Calculated properties

1. SrAuSn2 (Cmcm), +1% uniaxial strain along [100]: vdW-DF-cx density of states within about 0.2 eV of the Fermi level 0.350 states/eV per atom
2. Cs2AsGeH (P21/m): HSE06 calculated band gap 0.94 eV
3. Nb3Mo5 (P4/mmm): PET-OMAD-S (machine-learned potential) lowest optical phonon at the zone centre (negative if imaginary) 67.95 cm⁻¹
4. Zn5HgSiO8 (Immm): SevenNet-0 (machine-learned potential) (remark: without LO-TO splitting) highest zone-center phonon 591 cm⁻¹
5. Ag (Fm-3m): HSE06 volume 17.7 Å³ per atom; vs observed: volume = 17.06 Å³/atom (diffraction)
6. gadolinium triiodide (GdI3), nanosheet: HSE06 magnetic moment 1.75 μB per atom
7. GaBAs2 (P-4m2): PBEsol shear modulus (Hill average) 67.06 GPa, Young's modulus (Hill average) 163.5 GPa, elastic constant C11 193.9 GPa, elastic constant C12 29.32 GPa, elastic constant C13 61.86 GPa
8. tetradymite-type Bi2Se2Te: HSE06+D3 onset of strong absorption (10 per μm) 1.805 eV, reflectance at 589 nm 53.43 %, refractive index at 589 nm 5.937, extinction coefficient at 589 nm 1.694, refractive index at 193 nm 0.902, extinction coefficient at 193 nm 1.606
9. Ni6CuAgAl4 (I4/mmm): PET-OMat-S (machine-learned potential) bulk modulus 152 GPa
10. kotulskite (palladium monotelluride): PBEsol+DMFT largest lasting moment of a d shell in the paramagnet 0.032 μB, largest instantaneous moment of a d shell 0.746 μB, mass enhancement of the quasiparticles 1.032
11. tetragonal calcium titanium trioxide (I4/mcm), -2.25% uniaxial strain along [001], other dimensions held: HSE06 calculated smallest direct gap 3.886 eV, hole mass (harmonic mean over directions) 1.729 m_e, energy relative to the unstrained cell 8.150 meV/atom, uniaxial stress, positive in tension -10.12 GPa; vs observed: unstrained CaTiO3 (orthorhombic perovskite, Pnma): smallest direct gap = 3.5 eV (Gamma-Gamma, approximate)
12. Cu2BiScSe4 (Amm2): mBEEF calculated band gap 0.54 eV
13. HfIrNi (Cmcm): r2SCAN elastic Debye temperature 289.2 K
14. Mn2Fe2Al7 (C2/m): BEEF-vdW (remark: doubtful) formation energy -0.27 eV per atom
15. V2TiReS8 (Pmm2): r2SCAN (remark: doubtful: it includes the strain energy of another functional's geometry) formation energy -1.04 eV per atom
16. Cs4Ag2AsBi (Amm2): mTASK (remark: doubtful) electron effective mass 0.58 electron masses
17. Bi2SbS4 (Imma): PET-OMat-S (machine-learned potential) formation energy -0.21 eV per atom
18. boron monophosphide (BP) (P63/mmc), +0.75% biaxial strain in the (0001) plane: rev-vdW-DF2 volume 17.5 Å³ per atom; vs observed: unstrained BP (F-43m): volume = 11.68 Å³/atom (diffraction)
19. Hf5CrMn6 (Immm): MACE-MPA-0 (machine-learned potential) lowest optical phonon at the zone centre (negative if imaginary) 76.56 cm⁻¹
20. BeCdGe2As4 (I-4): r2SCAN hole mass (harmonic mean over directions) 0.130 m_e
21. Hg4Mg2SeTe5 (Cm): PBEsol (remark: doubtful: the gap is so narrow that the bands may be crossed or inverted) calculated smallest direct gap 0.015 eV
22. Mn3Co3Ni2 (Immm), +1% biaxial strain in the (100) plane: PBEsol volume 10.9 Å³ per atom
23. CaGe3Te4 (Pm): HSE06 calculated smallest direct gap 0.862 eV, median energy of the optical transitions 2.442 eV
24. dizinc pyrophosphate (Zn2P2O7) (P21/c): PBEsol mean electronic relative permittivity 3.221, long-wavelength refractive index (mean over directions) 1.795